Simulation summary

With GGA-PBEsol, we obtain for MnCo4Ni4 (I4/mmm) a volume per atom of 10.6 A^3/atom.

Calculations on ScRu2As2 (I4/mmm) with PET-MAD-S 1.6 (machine-learned potential) yield a volume per atom of 16.7 A^3/atom.

Calculations on HfTaW2C4 (C2/m, No. 12) (ε_biax = -0.8% in the (001) plane) with GGA-PBEsol yield a volume per atom of 10.7 A^3/atom.

With PET-OMAD-S (machine-learned potential), we obtain for ordered Cd0.25Hg0.75Te (Pmn21, No. 31) (ε_biax = -2.25% in the (001) plane) a volume per atom of 33.6 A^3/atom.

With SevenNet-l3i5 (machine-learned potential), we obtain for Ta2Zn2C (R-3m) a volume per atom of 14.9 A^3/atom.

Calculations on V3CP (Cmcm, No. 63) (ε_biax = +1% in the (001) plane) with GGA-PBEsol yield a volume per atom of 11.2 A^3/atom.

Calculations on MgHg5Se6 (R32) with LAK yield a volume per atom of 30.9 A^3/atom.

Calculations on C14H10Br2 (P21/c, No. 14) (at a pressure of 0.5 GPa) with r2SCAN+D3(BJ) yield a volume per atom of 10.7 A^3/atom. When C14H10Br2 (P21/c) at ambient pressure is measured, the volume is 11.83 Å³/atom (293 K, diffraction).

With PET-OMAD-S (machine-learned potential), we obtain for Li3PSSe3 (Cm) a volume per atom of 21.5 A^3/atom.

Calculations on Mo3VSe8 (Imm2, No. 44) with r2SCAN+rVV10 yield a volume per atom of 20.5 A^3/atom.

Calculations on Cs2RbNbOF5 (I4mm, No. 107) (ε_biax = -1% in the (100) plane) with SevenNet-0 (machine-learned potential) yield a volume per atom of 21.5 A^3/atom.

With r2SCAN+rVV10, we obtain for CoNiAg2 (P-6m2, No. 187) a volume per atom of 13.9 A^3/atom.

Calculations on UPdAu4 (F-43m, No. 216) with SevenNet-l3i5 (machine-learned potential) yield a volume per atom of 20.0 A^3/atom.

With r2SCAN+SOC, we obtain for MgTiPd4 (Cmmm, No. 65) a volume per atom of 15.3 A^3/atom.

Calculations on Au5Al (P4/mmm, No. 123) with r²SCAN yield a volume per atom of 17.0 A^3/atom.

Calculations on LaAlF6 (Fm-3m, No. 225) (uniaxial [110] strain of +1%) with AM05 yield a volume per atom of 18.0 A^3/atom.

With PET-OMat-S (machine-learned potential), we obtain for FeZn2Al6 (P-62m, No. 189) (ε_biax = +1% in the (0001) plane) a volume per atom of 15.3 A^3/atom.

With r²SCAN, we obtain for palladium disulfide (PdS2) (Pnnm, No. 58) (ε_biax = +1.2% in the (100) plane) a volume per atom of 17.9 A^3/atom. As measured, unstrained PdS2 (Pbca) has a volume of 18.99 Å³/atom (diffraction).

Calculations on IrCo5 (C2/m, No. 12) with SevenNet-l3i5 (machine-learned potential) yield a volume per atom of 11.6 A^3/atom.

With HSE06+D3, we obtain for C2HgN2O2 (Cmce) (at 1.5 GPa) a volume per atom of 14.7 A^3/atom.

With r²SCAN, we obtain for TlH3Cu2S2O10 (C2/m, No. 12) a volume per atom of 11.1 A^3/atom.

With MACE-MPA-0+D3(BJ) (machine-learned potential), we obtain for YBrClI (P-1) a volume per atom of 30.6 A^3/atom.

With GGA-PBEsol, we obtain for Sn3As4 (P-43m) a volume per atom of 27.1 A^3/atom.

With EAM (force field), we obtain for Ti5MoCu2 (I4/mmm, No. 139) a volume per atom of 16.1 A^3/atom.